Q: What does r2SCAN give for GeSi5 [P3m1]?
A: The calculated band gap is 0.74 eV.

Task: estimate the TPSS result for Ge2Pd6Si [P-6, No. 174].
Answer: density of states within about 0.2 eV of the Fermi level 0.228 states/eV per atom

Q: What does PBE give for CN2Ta2W [Amm2, No. 38] (+3% [010] uniaxial strain)?
A: The longest distance from Ta to its first shell of neighbours is 2.206 Å and the mean transverse strain is -0.800 %.

Task: estimate the PBEsol result for rock-salt ScN [Fm-3m] (on the lattice of HfN).
Answer: mean distance to the nearest neighbour 2.253 Å and mean distance from the Sc site to its 6 nearest neighbours 2.253 Å

Q: What does PBE give for 4H-zinc sulphide (initial structure: P63mc)?
A: The formation energy is -0.80 eV/atom.
In experiments on ZnS (phase not stated), the formation enthalpy is -206 kJ/mol (298 K).

Task: estimate the PBEsol result for CoCu2Ni [P3m1, No. 156].
Answer: lattice constant a 2.480 Å, lattice constant c 16.36 Å, density 9.325 g/cm³, mean distance to the nearest neighbour 2.456 Å, shortest distance from Cu to its first shell of neighbours 2.480 Å and longest distance from Cu to its first shell of neighbours 2.545 Å

Q: What does PBE give for CHfNTi [P4/mmm, No. 123] (+1.6% [001] uniaxial strain)?
A: The density of states within about 0.2 eV of the Fermi level is 0.319 states/eV per atom, the mean Fermi velocity is 6.256 10⁵ m/s, the energy relative to the unstrained cell is 4.556 meV/atom and the uniaxial stress, positive in tension is 7.948 GPa.

Task: estimate the PBE result for Pb2SnNb3O9 [P4/mmm].
Answer: density 7.812 g/cm³, mean distance to the nearest neighbour 2.203 Å, lattice constant a 4.076 Å, lattice constant c 12.23 Å and mean distance from the Nb site to its 6 nearest neighbours 2.038 Å

Task: estimate the r2SCAN result for a freestanding sheet of CrMoO6.
Answer: lattice constant a 3.526 Å, lattice constant b 3.991 Å, mean distance to the nearest neighbour 1.702 Å, height between the outermost atoms 6.048 Å, shortest distance from Cr to its first shell of neighbours 1.578 Å and longest distance from Cr to its first shell of neighbours 1.599 Å

Task: estimate the HSE06 result for GeSi6Sn [Pm, No. 6] (+0.75% [010] uniaxial strain) (remark: doubtful: the step to a band edge, which was taken from another method's bands, may not hold here).
Answer: calculated band gap 0.84 eV

Q: What does LAK give for yttrium oxyselenide [P-3m1, No. 164]?
A: The hole mass (harmonic mean over directions) is 0.735 m_e.

Q: What does GFN1-xTB (tight binding) give for Si7Sn [P-4m2, No. 115] (with the lattice vectors of GeSi7)?
A: The shear modulus (Hill average) is 36.54 GPa, the Young's modulus (Hill average) is 97.71 GPa, the elastic constant C11 is 158.5 GPa, the elastic constant C12 is 58.18 GPa, the elastic constant C13 is 82.15 GPa and the elastic constant C33 is 138.3 GPa.

Q: What does PBE give for SiSn [Fm-3m, No. 225]?
A: The density of states within about 0.2 eV of the Fermi level is 0.546 states/eV per atom and the energy relative to the P-3m1 structure is 92.73 meV/atom.

Q: What does PBEsol give for Sb10Te3 [R-3m, No. 166]?
A: The volume is 30.5 Å³/atom.
When it is measured, the volume is 30.84 Å³/atom (293 K, diffraction).

Task: estimate the r2SCAN+rVV10 result for clausthalite (lead(II) selenide) (initial structure: R3m).
Answer: density 8.210 g/cm³, mean distance to the nearest neighbour 3.070 Å, lattice constant a 6.140 Å and shortest distance from Pb to another atom 3.070 Å
Experimentally, PbSe (Fm-3m) has a density of 8.26 g/cm³ (rock salt) and a = 6.127 Å (NaCl type, 300 K).

Task: estimate the PBE result for VMoN2 [P-6m2] (+1.5% uniaxial strain along [11-20], other dimensions held).
Answer: mean distance to the nearest neighbour 2.116 Å, shortest distance from N to its first shell of neighbours 2.102 Å and longest distance from N to its first shell of neighbours 2.169 Å